Computed values

Calculations on the (100) surface of O'3-NaNiO2 (5.0 Å film) with PBEsol yield a highest spin magnetic moment among all atomic sites of 0.617 μB. With GAM, we obtain for the Rh_{Cu} defect in 3R delafossite YCuO2 (14.3% Rh) (remark: doubtful: differences from other cells or methods may come from unequal k-meshes, smearings or other settings) a highest spin magnetic moment among all atomic sites of 1.613 μB. Calculations on a film with its surfaces parallel to the (11-20) planes of NiF3 (about 10 Å thick, with Cl for the outermost F) with WC yield a highest spin magnetic moment among all atomic sites of 1.703 μB. Calculations on RbNpCuS3 [Cmcm, orthorhombic] with HISS yield a highest spin magnetic moment among all atomic sites of 2.900 μB. Calculations on Sr3Fe2CoO9 [P-3m1, trigonal] with r2SCAN yield a highest spin magnetic moment among all atomic sites of 3.050 μB. Calculations on the (010) surface of CuMoO4-III [P-1] (9.7 Å film) with PBEsol (remark: not the ground state; doubtful: two programs disagree under PBEsol) yield a highest spin magnetic moment among all atomic sites of 0.635 μB. With PBEsol, we obtain for KH4MnO2Cl3 [P-1, triclinic] a highest spin magnetic moment among all atomic sites of 4.271 μB. Calculations on Fe6CoSi [P4/mmm, tetragonal] with PBEsol yield a highest spin magnetic moment among all atomic sites of 2.431 μB. With HSE06+SOC, we obtain for NpIn3 [Pm-3m, cubic] a highest spin magnetic moment among all atomic sites of 3.465 μB and a largest absolute orbital contribution to an atom's magnetic moment of 5.448 μB. In experiments on it, the ordered moment is 1.5 μB (for Np, 4 K, Mössbauer spectroscopy). With rMS-RPBEl, we obtain for Zn2V3O8 [C2/m, monoclinic] a highest spin magnetic moment among all atomic sites of 1.120 μB. Calculations on Mn2GeSe4 [I-42m] with r2SCAN (remark: not the ground state) yield a highest spin magnetic moment among all atomic sites of 4.420 μB. Calculations on an atomically thin sheet of orthorhombic CuGeO3 [Pmma, orthorhombic] (1 layer) with LDA+U (remark: not the ground state) yield a highest spin magnetic moment among all atomic sites of 0.638 μB. Calculations on AgFeS2O8 [C2/m] with r2SCAN (remark: not the ground state) yield a highest spin magnetic moment among all atomic sites of 4.078 μB. Calculations on H6Cu3ZnO6Cl2 [P-3m1] with AM05 yield a highest spin magnetic moment among all atomic sites of 0.586 μB. With r²SCAN+rVV10, we obtain for Y2CoNiO6 [R-3, rhombohedral] a highest spin magnetic moment among all atomic sites of 1.484 μB. Calculations on LaVO3 [Pnma] with HISS (remark: not the ground state) yield a highest spin magnetic moment among all atomic sites of 1.630 μB. As measured, it has an ordered moment of 1.3 μB (distorted perovskite, for V, neutron scattering).